formula	symmetry	system	method	remark	result	measured
sodium orthovanadate	No. 121	neutral H at an interstitial site, under +2.4% of biaxial strain in the (001) plane, 32-atom cell	PBEsol+U	-	net spin moment of the cell 1 μB; largest spin moment on one atom 0.897 μB	-
Sb₂Se₂Te	No. 160	isolated sheet, 2 layers	HSE06@PBE	-	calculated smallest direct gap 0.629 eV	-
SSe₅Zn₆	No. 8	-	PBE	-	lattice constant a 6.965 Å; lattice constant b 12.07 Å; lattice constant c 6.966 Å; density 4.928 g/cm³; mean distance to the nearest neighbour 2.432 Å; β of the conventional cell 109.5 °	-
BiSbTe₃	-	Cd atom occupying a Sb lattice site in a sheet, 1 in 4	PBEsol	doubtful	substitution energy 0.33 eV	-
monoclinic zirconia(010)	No. 14	7.9 Å film	LDA	-	electron affinity 1.37 eV	ZrO2 (phase not stated): electron affinity = 2.4 eV
AsGaIn₂Sb₂	No. 44	-	r2SCAN	-	volume 25.0 Å³/atom	-
SnSe2	-	sheet	revPBE	-	ionization energy 5.97 eV	-
orthorhombic chromium monoboride(001)	-	8.7 Å film	WC	doubtful: it includes the strain energy of another functional's geometry	surface energy 4.38 J/m2	-
Hf2TiCN2	P3m1	Zr substituting for Hf (site 3 of 4), 25% Zr	PBE	-	lattice constant a 3.188 Å; lattice constant c 15.49 Å; mean distance from the doped site to its 6 nearest neighbours 2.307 Å; change in volume per atom 0.712 %	-
Ga2AlAs3	Imm2	(010) surface, 18.3 Å film	optB88-vdW	-	electron affinity 4.16 eV	-
TaNbP2	Imm2	(100) surface, 5.0 Å film	PET-OMat-S+D3(BJ) (machine-learned potential)	-	surface energy 3.29 J/m2	-
Ru	Fm-3m	(111) surface, 17.6 Å film	LDA	-	density of states within about 0.2 eV of the Fermi level 1.234 states/eV per atom	-
YNbO4	P2/c	-	r2SCAN	doubtful: it includes the strain energy of another functional's geometry	energy of formation -3.40 eV/atom	-
C-type lanthanum oxide	-	Y atom occupying a La lattice site (site 2 of 2), 1 in 16	AM05	doubtful: it includes the strain energy of another functional's geometry	substitution energy -0.25 eV	-
bcc lithium	-	-	r2SCAN	-	volume 20.9 Å³/atom	volume = 21.61 Å³/atom (293 K, diffraction)
tetradymite-type Sb₂SeTe₂	-	isolated sheet, 1 layer	PBE+D3(BJ)	-	cleavage energy 0.46 J/m2	-
potassium phosphide(101̄1)	No. 194	8.9 Å film	r2SCAN	-	calculated smallest direct gap 0.192 eV	-
2H-TaS2	P63/mmc	sheet, 1 layer	PBE	-	density of states within about 0.2 eV of the Fermi level 0.754 states/eV per atom	-
O₄Sn₃Zn	No. 25	isolated sheet, 2 layers	r2SCAN+D3(BJ)	-	hole mass (harmonic mean over directions) 0.671 m_e	-
HgS₂Zn(112̄0)	No. 160	4.0 Å film	HSE06@PBE	-	ionization energy 6.57 eV	-
MgZnCd2O4	Cmc21	-	AM05	-	calculated band gap 0.65 eV	-
C₃Hf₄N	No. 221	Ta atom occupying a Hf lattice site (next to 6 C), 1 in 16	rSCAN	doubtful: it includes the strain energy of another functional's geometry	substitution energy 0.67 eV	-
Al₃Ga₄InSb₈	No. 1	-	MACE-MPA-0 (machine-learned potential)	-	shear modulus (Hill average) 24.58 GPa; Young's modulus (Hill average) 63.23 GPa; highest zone-centre vibration of the computed cell 288.8 cm⁻¹; energy of mixing from InGaSb2 and AlGaSb2 in the Cm structure 2.313 meV/atom	-
AlBN₂	No. 26	-	AM05	-	volume 8.1 Å³/atom	-